Compound & Symmetry & Case & experiment & Functional & Remark & Result \\
\hline
Hf$_{2}$ZrNbN$_{4}$ & P2/m, no. 10 & biaxially strained by +1.2% in the (001) plane & - & PBE & - & volume 11.7 Å³ per atom \\
CuTlF$_{4}$ & Cmmm, no. 65 & external pressure of 1 GPa & - & PBEsol & - & net magnetic moment μ 0.07 Bohr magnetons per atom \\
CdZnHf$_{2}$O$_{6}$ & R3, no. 146 & - & - & PBEsol & - & static relative permittivity 18.0 \\
NbW$_{4}$ & Fmmm, no. 69 & -3% uniaxial deformation along [010] & - & PBEsol & - & volume 15.8 Å³ per atom \\
Au & - & - & bulk modulus = 167 GPa & r2SCAN & - & K$_{0}$ 156 GPa \\
InS & P-6m2, no. 187 & with the lattice vectors of InSe & unstrained InS (Pnnm): highest zone-centre phonon = 317.6 cm⁻¹ (single crystal, 300 K, Raman scattering) & PBE+D3(BJ) & without LO-TO splitting & top zone-centre optical mode 260 cm^-1 \\
TaSe$_{2}$ & P6$_{3}$/mmc, no. 194 & - & - & r2SCAN+rVV10 & - & mean density of states in a window of roughly ±0.2 eV centred on E$_{F}$ 0.766 states/eV per atom \\
SnSb$_{2}$Te$_{4}$ & - & sheet, ε$_{biax}$ = +3% in plane & - & LDA & - & electron affinity 4.73 eV \\
HfZr$_{2}$TiN$_{4}$ & Pmm2, no. 25 & +1.5% uniaxial deformation along [100] & - & PET-MAD-S 1.6 (machine-learned potential) & - & volume 11.5 Å³ per atom \\
SbBa3 & Fm-3m & - & - & BLYP & - & mean density of states in a window of roughly ±0.2 eV centred on E$_{F}$ 1.501 states/eV per atom; ⟨v$_{F}$⟩ 3.172 10⁵ m/s; C$_{11}$ 8.44 GPa; C$_{12}$ 16.28 GPa; C$_{44}$ 4.92 GPa \\
SnMoS$_{4}$ & P-6m2, no. 187 & biaxially strained by -2.4% in the (0001) plane & - & rev-vdW-DF2 & - & mean in-plane stress σ$_{∥}$ (positive = tensile) -6.073 GPa \\
InBSb2 & R3m & - & - & PET-OMat-S (machine-learned potential) & - & K$_{0}$ 47 GPa \\
NbSeTe & R3m, no. 160 & - & - & PBE+D3(BJ) & - & formation energy -0.65 eV/atom \\
HfVSe$_{4}$ & - & sheet & - & PBE & - & mean density of states in a window of roughly ±0.2 eV centred on E$_{F}$ 0.688 states/eV per atom; largest single-site spin moment (m$_{max}$) 0.000 μB; spin polarisation in the vicinity of the Fermi level 74.57 % \\
rutile NiF2 & P42/mnm & +2% biaxial strain in the (001) plane & unstrained NiF2 (P42/mnm): volume = 11.12 Å³/atom (diffraction) & CHGNet 0.3.0 (machine-learned potential) & - & volume 11.8 Å³ per atom \\
Au$_{4}$PbSiP$_{4}$ & Amm2, no. 38 & - & - & PBEsol & - & mean density of states in a window of roughly ±0.2 eV centred on E$_{F}$ 0.315 states/eV per atom \\
MoPt5 & Cm & +3% biaxial strain in the (001) plane & - & LDA & - & mean density of states in a window of roughly ±0.2 eV centred on E$_{F}$ 0.931 states/eV per atom; strain energy per atom 23.97 meV atom⁻¹; mean in-plane stress σ$_{∥}$ (positive = tensile) 7.995 GPa \\
Pt$_{8}$GeSi$_{7}$ & Pm, no. 6 & with the lattice vectors of Ni$_{8}$GeSi$_{7}$ & - & SCAN & - & mean density of states in a window of roughly ±0.4 eV centred on E$_{F}$ 0.193 states/eV per atom \\
V3Se4 & C2/m & - & - & PBE+rVV10L & - & mean density of states in a window of roughly ±0.2 eV centred on E$_{F}$ 0.498 states/eV per atom; spin polarisation in the vicinity of the Fermi level 12.88 %; largest single-site spin moment (m$_{max}$) 1.702 μB \\
SiC & P-6m2, no. 187 & - & - & RPBE & - & mean density of states in a window of roughly ±0.2 eV centred on E$_{F}$ 0.290 states/eV per atom; ⟨v$_{F}$⟩ 10.82 10⁵ m/s \\
Cd$_{2}$STe & P3m1, no. 156 & - & - & Stillinger-Weber (force field) & - & volume 29.1 Å³ per atom \\
AuAgZn$_{6}$ & R-3m, no. 166 & - & - & PBE & - & mean density of states in a window of roughly ±0.2 eV centred on E$_{F}$ 0.221 states/eV per atom \\
hexagonal ZnTe & P6$_{3}$mc, no. 186 & - & ZnTe (P63mc): band gap = 2.3 eV (nanostructure, micro-photoluminescence of single nanowires at room temperature) & PBE+D3(BJ) & - & calculated VBM–CBM gap 1.12 eV \\
Sb$_{2}$Sn$_{2}$O$_{7}$ & Fd-3m, no. 227 & - & - & B3LYP & - & calculated VBM–CBM gap 3.62 eV \\